{"formula": "Al1 O6 Sn2 Ta1", "sg": "#160", "xc": "hybrid DFT (HSE06)", "atomic volume [A^3/atom]": 12.2}
{"formula": "Ti2TaAl", "sg": "Fm-3m", "xc": "DFT (PBE)", "atomic volume [A^3/atom]": 16.9}
{"formula": "Ba3 O1 Si1", "sg": "#62", "xc": "r²SCAN+rVV10", "atomic volume [A^3/atom]": 30.4}
{"formula": "Cd3 In1 La2", "sg": "#25", "case": "no spin", "xc": "DFT (r2SCAN)", "atomic volume [A^3/atom]": 27.9}
{"formula": "Al1 Re2 W1", "sg": "#225", "xc": "DFT (r2SCAN)", "atomic volume [A^3/atom]": 14.8}
{"formula": "NbO2Cl", "sg": "P21/m", "xc": "optB86b-vdW", "atomic volume [A^3/atom]": 16.0}
{"formula": "ZrVSb", "sg": "P-3m1", "case": "no spin", "xc": "DFT (r2SCAN)", "atomic volume [A^3/atom]": 19.3}
{"formula": "gallium trichloride (GaCl3)", "sg": "#12", "observed": "volume 29.31 Å³/atom (diffraction)", "xc": "r²SCAN+D4", "atomic volume [A^3/atom]": 29.1}
{"formula": "YbAc2S4", "sg": "I-42d", "xc": "DFT (r2SCAN)", "atomic volume [A^3/atom]": 25.1}
{"formula": "AlTaO4", "sg": "P2/c", "observed": "AlTaO4 (C2/m): volume 11.73 Å³/atom (diffraction)", "xc": "DFT (r2SCAN)", "atomic volume [A^3/atom]": 10.0}
{"formula": "K1 Li2 P1 S4", "sg": "#121", "xc": "DFT (r2SCAN)", "atomic volume [A^3/atom]": 21.5}
{"formula": "Ba3 Ge4 Rh4", "sg": "#217", "xc": "DFT (PBEsol)", "atomic volume [A^3/atom]": 21.5}
{"formula": "pilsenite (Bi4Te3)", "sg": "R-3m", "observed": "volume 34.22 Å³/atom (diffraction)", "xc": "rev-vdW-DF2", "atomic volume [A^3/atom]": 35.8}
{"formula": "KBe2Sb2", "sg": "I4/mmm", "xc": "r²SCAN+rVV10", "atomic volume [A^3/atom]": 23.4}
{"formula": "MS2-lithium monoboride", "xc": "DFT (PBE)", "atomic volume [A^3/atom]": 11.3}
{"formula": "Na2Zn3As2Te", "sg": "P63mc", "xc": "DFT (r2SCAN)", "atomic volume [A^3/atom]": 23.0}
{"formula": "Au1 Li3 Sn1", "sg": "#160", "xc": "r²SCAN+rVV10", "atomic volume [A^3/atom]": 16.8}
{"formula": "Al1 Co1 O8 V2", "sg": "#8", "case": "no spin", "xc": "DFT (r2SCAN)", "atomic volume [A^3/atom]": 10.6}
{"formula": "LaMgIn", "sg": "P-62m", "xc": "DFT (r2SCAN)", "atomic volume [A^3/atom]": 28.7}
{"formula": "Lu3In", "sg": "P63/mmc", "xc": "DFT (r2SCAN)", "atomic volume [A^3/atom]": 26.4}
{"formula": "RbKCaAuBi", "sg": "P4/nmm", "xc": "DFT (r2SCAN)", "atomic volume [A^3/atom]": 42.6}
{"formula": "Ba1 N4 Na2 Ti2", "sg": "#142", "xc": "DFT (r2SCAN)", "atomic volume [A^3/atom]": 15.6}
{"formula": "As2 Cs1 Cu4", "sg": "#166", "xc": "DFT (r2SCAN)", "atomic volume [A^3/atom]": 19.5}
{"formula": "HfNiIr6", "sg": "P4/mmm", "xc": "DFT (r2SCAN)", "atomic volume [A^3/atom]": 14.4}